First-principles data

CoIrOs [Ama2] by r2SCAN => bulk modulus 323 GPa
Os3Ta [P63/mmc] by PBE => bulk modulus 333 GPa
VMoReB6 [P3m1] by r2SCAN => bulk modulus 312 GPa
AlN2Sc6Zn [Fm-3m] by r2SCAN => bulk modulus 115 GPa
δ′-niobium(III) nitride by r2SCAN => bulk modulus 334 GPa [experiment: NbN (hexagonal epsilon-NbN, P63/mmc): bulk modulus 373.3 GPa (ceramic, 300 K, ultrasonic interferometry)]
Bi2LaLi3 [P-3m1] by r2SCAN+rVV10 => bulk modulus 40 GPa
CsSbTe2 [R-3m] by r2SCAN+rVV10 => bulk modulus 30 GPa
Be2Pt3Si3Zr4 [Pm] by r2SCAN => bulk modulus 171 GPa
BC2Sc2 [I4/mmm] by r2SCAN+rVV10 => bulk modulus 150 GPa
NaCl-type sodium bromide by r2SCAN => bulk modulus 23 GPa [experiment: bulk modulus 19.9 GPa (298 K)]
AgBaSi [P63/mmc] by r2SCAN => bulk modulus 50 GPa
AlBaGaTe4 [P4/nbm] by r2SCAN+rVV10 => bulk modulus 26 GPa
Ac2NCl3 [Ibam] by r2SCAN+rVV10 => bulk modulus 41 GPa
AlEuGa [P63/mmc] by r2SCAN => bulk modulus 39 GPa
HfMoSn4 [F222] by r2SCAN => bulk modulus 100 GPa
Ca3F10Li4 [Immm] by r2SCAN => bulk modulus 62 GPa
alpha-Mg3Bi2 [P-3m1] by PBE => bulk modulus 36 GPa [experiment: bulk modulus 37 GPa (trigonal CaAl2Si2-type, 300 K, equation of state fit to powder XRD)]
As3NaRh4 [P4/mmm], treated as non-magnetic by r2SCAN => bulk modulus 121 GPa
B4S5Sn2Ti9 [P3m1] by PBE => bulk modulus 148 GPa
SmTe4Tl5 [P-1] by r2SCAN+rVV10 => bulk modulus 31 GPa
B8MoTi [Pmmm] by r2SCAN => bulk modulus 256 GPa
TiAu2 [I4/mmm], no spin by r2SCAN => bulk modulus 170 GPa
La2MgCu2 [P4/mbm] by PBE => bulk modulus 50 GPa
RuPdP [F-43m] by r2SCAN => bulk modulus 227 GPa
Cl6La3Sb4Sr4 [R-3m] by r2SCAN => bulk modulus 42 GPa
CrMnO6Tc [P42nm] by r2SCAN+U => bulk modulus 241 GPa
Ni2SbTe2Tl [P63/mmc] by r2SCAN => bulk modulus 49 GPa
GeTa2V3 [P63/mmc] by r2SCAN => bulk modulus 198 GPa
montroydite (HgO) [Pnma] by r2SCAN+rVV10 => bulk modulus 52 GPa [experiment: bulk modulus 44 GPa (powder, high-pressure X-ray diffraction)]
FeGa5Sc [P4/mmm] by r2SCAN => bulk modulus 92 GPa
BN6P3 [P1] by r2SCAN => bulk modulus 168 GPa
B2CrRe2W [Fmm2] by r2SCAN => bulk modulus 336 GPa